Calculated properties

## Na₂LaBiTe₂S₂ (space group No. 10)
r2SCAN meta-GGA results
maximum phonon frequency at Γ (simulation cell): 220.7 cm⁻¹

## Co₂GaGe (space group No. 225), +4.5% isotropic strain within the (001) plane
GGA-PBEsol results
net magnetic moment μ: 0.28 μB per atom

## SrZrAu₂ (space group No. 123)
GGA-PBEsol results
electronic density of states near the Fermi level (within about 0.2 eV): 0.927 states/eV per atom
mean Fermi speed: 3.389 10⁵ m/s
modulus of rigidity (Hill average): 27.72 GPa
VRH Young's modulus: 74.56 GPa
c11: 101.0 GPa
c12: 73.93 GPa

## AuC₂N₃ (space group No. 63), -1.2% isotropic strain within the (001) plane
r2SCAN+rVV10 results
strain-induced change in total energy: 0.555 meV atom⁻¹
mean in-plane stress σ∥ (positive = tensile): -0.568 GPa

## Ti₆Al₂N (space group No. 225)
PBEsol+DMFT results
largest persistent d-electron local moment in the paramagnet: 0.234 μ_B
max. d-shell μ_inst: 1.638 μ_B
effective mass enhancement: 1.296

## zinc-blende BeSe (space group No. 216), -1.5% isotropic strain within the (001) plane
r2SCAN meta-GGA results
ρ: 4.316 g/cm^3
⟨dNN⟩: 2.224 angstrom
shortest Be–neighbor distance in the first coordination shell: 2.224 angstrom
longest Be–neighbour distance in the first coordination sphere: 2.224 angstrom
strain component in the direction normal to (001): 1.165 %
experimental value: unstrained BeSe (sphalerite, F-43m): density = 4.315 g/cm³

## TaAl₂ (space group No. 123)
HSE06 hybrid DFT results
remark: doubtful: it includes the strain energy of another functional's geometry
ΔEf: 0.01 eV/atom

## HfTi₄VN₆ (space group No. 123)
PET-OMAD-S (machine-learned potential) results
c44: 114.3 GPa
Hill-averaged Poisson ratio: 0.256
aggregate compressional wave velocity VP: 8.017 km/s
isotropic aggregate VS: 4.590 km/s
Debye temperature from elastic constants: 715.0 K

## Cs₂Rb₂OBr₂ (space group No. 139)
r2SCAN+D3(BJ)-ATM results
remark: doubtful
harmonic mean of the directional hole effective masses: 1.349 m0

## BaZrO3 (space group R-3c)
SevenNet-0 (machine-learned potential) results
V/N: 15.4 Å3/atom
experimental value: BaZrO3 (Pm-3m): volume = 14.73 Å³/atom (diffraction)

## Mn₅NiSn₂N₂ (space group No. 139)
GGA-PBEsol results
remark: doubtful
Hill-averaged Poisson ratio: 0.231
aggregate compressional wave velocity VP: 5.488 km/s
isotropic aggregate VS: 3.245 km/s
Debye temperature from elastic constants: 474.7 K

## InAl₄N₃As₂ (space group No. 119)
PET-OMAD-S (machine-learned potential) results
frequency of the lowest Γ-point optical mode (negative values denote imaginary frequencies): 96.67 cm⁻¹

## CuScS₂ (space group No. 122), cell parameters taken from CuInS₂
GGA-PBEsol results
frequency of the lowest Γ-point optical mode (negative values denote imaginary frequencies): 64.42 cm⁻¹

## ScAl2N3 (space group I-4m2)
BEEF-vdW results
V/N: 12.0 Å3/atom

## ZrCu₂Ni₂Ga (space group No. 44), +1% isotropic strain within the (001) plane
HSE12 results
electronic density of states near the Fermi level (within about 0.2 eV): 0.460 states/eV per atom
strain-induced change in total energy: 1.792 meV atom⁻¹
mean in-plane stress σ∥ (positive = tensile): 1.970 GPa

## MgCd₅S₂Te₄ (space group No. 156)
GW (G0W0@r2SCAN) results
calculated Eg^dir: 1.188 eV

## CuAgCdSiS₂Te₂ (space group No. 5)
rev-vdW-DF2 results
frequency of the lowest Γ-point optical mode (negative values denote imaginary frequencies): -36.90 cm⁻¹

## Sr₂AuAs (space group No. 166)
HSE06 hybrid DFT results
V/N: 33.4 Å3/atom

## La₂Pd₂SnAs (space group No. 187), cell parameters taken from La₂Pd₂GeAs
LAK results
electronic density of states near the Fermi level (within about 0.2 eV): 0.453 states/eV per atom

## LaCuSb (space group No. 109)
MS-PBEl results
electronic density of states near the Fermi level (within about 0.2 eV): 0.665 states/eV per atom

## MgCdZn₃S₅ (space group No. 160), +1% isotropic strain within the (0001) plane
GGA-PBEsol results
static εr: 8.9

## 4H-ZnS, -0.5% axial strain in the [0001] direction
PET-MAD-S 1.6+D3(BJ) (machine-learned potential) results
V/N: 19.2 Å3/atom
experimental value: unstrained ZnS (4-layer polytype, P63mc): volume = 19.81 Å³/atom (diffraction)

## CrCoPd₂ (space group No. 123)
PBEsol+DMFT results
largest persistent d-electron local moment in the paramagnet: 4.239 μ_B
max. d-shell μ_inst: 4.341 μ_B

## Ba₂ZrSnO₆ (space group No. 225)
HSE06 hybrid DFT results
calculated Eg^dir: 5.918 eV
experimental value: BaZr0.5Sn0.5O3 (alloy, Pm-3m): band gap = 4.2 eV (UV-vis diffuse reflectance at room temperature)

## C₃IN (space group No. 11), at a pressure of 3 GPa
r2SCAN+D3(BJ) results
remark: without LO-TO splitting
highest Γ-point phonon frequency: 2296 cm⁻¹

## PtSi (space group No. 129)
GGA-PBEsol results
remark: without LO-TO splitting
highest Γ-point phonon frequency: 392 cm⁻¹

## KCu₂SbSe₄ (space group No. 121)
GGA-PBEsol results
ΔEf: -0.28 eV/atom

## monoclinic HfO₂, at a pressure of 4 GPa
r2SCAN meta-GGA results
longest O–neighbour distance in the first coordination sphere: 2.223 angstrom
volume change: -2.179 %

## ZnHfO₃ (space group No. 161)
MACE-MPA-0 (machine-learned potential) results
remark: doubtful
V/N: 12.1 Å3/atom

## NbMoRuC (space group No. 187)
r2SCAN+SOC results
electronic density of states near the Fermi level (within about 0.2 eV): 0.582 states/eV per atom

## AlB₂N₃ (space group No. 119)
PBEsol+D3(BJ) results
V/N: 7.2 Å3/atom

## YZnGa (space group No. 186), at a pressure of 8 GPa
HSE12 results
frequency of the lowest Γ-point optical mode (negative values denote imaginary frequencies): 132.2 cm⁻¹